DFT results

triclinic C10H9FN2O4 in P-1
functional: r2SCAN+rVV10
cell volume per atom: 8.8 Å³/atom

tetragonal AuCu12Pt3 in P4/mmm
functional: r²SCAN
cell volume per atom: 12.6 Å³/atom

CuSe2O5 in Pbcn
functional: r2SCAN+U
cell volume per atom: 13.2 Å³/atom
measured: CuSe2O5 (C2/c): volume 13.97 Å³/atom (292 K, diffraction)

tetragonal Pd4BaP2 in P4_2/mnm
functional: r²SCAN
cell volume per atom: 17.7 Å³/atom

Cs3Ca2At2Br5 in I4/mmm
functional: r2SCAN+rVV10
cell volume per atom: 40.8 Å³/atom

FrSnP in P63mc
functional: r2SCAN+rVV10
cell volume per atom: 34.1 Å³/atom

ZrTaMn4 in R3m
functional: r²SCAN
cell volume per atom: 15.4 Å³/atom

hexagonal WNbSe4 in P-6m2
functional: r2SCAN+rVV10
cell volume per atom: 21.5 Å³/atom

cubic RhMgBa2O6 in Fm-3m
functional: r²SCAN
cell volume per atom: 13.1 Å³/atom

orthorhombic RbFrS2 in Imm2
functional: r2SCAN+rVV10
cell volume per atom: 40.5 Å³/atom

trigonal Ir2PbO6 in P-31m
functional: r²SCAN
cell volume per atom: 13.5 Å³/atom

cubic potassium perchlorate in F-43m
functional: r²SCAN
cell volume per atom: 17.3 Å³/atom
measured: volume 17.37 Å³/atom (diffraction)

hexagonal Al3Ga2IrSc3 in P-62m
functional: r²SCAN
cell volume per atom: 17.6 Å³/atom

monoclinic ZnAu4Mn in C2/m
functional: r²SCAN
cell volume per atom: 16.6 Å³/atom

monoclinic CrB2O4 in C2/c
functional: r2SCAN+U
cell volume per atom: 8.3 Å³/atom

Fe3Co5 in I4mm
functional: r²SCAN
cell volume per atom: 11.3 Å³/atom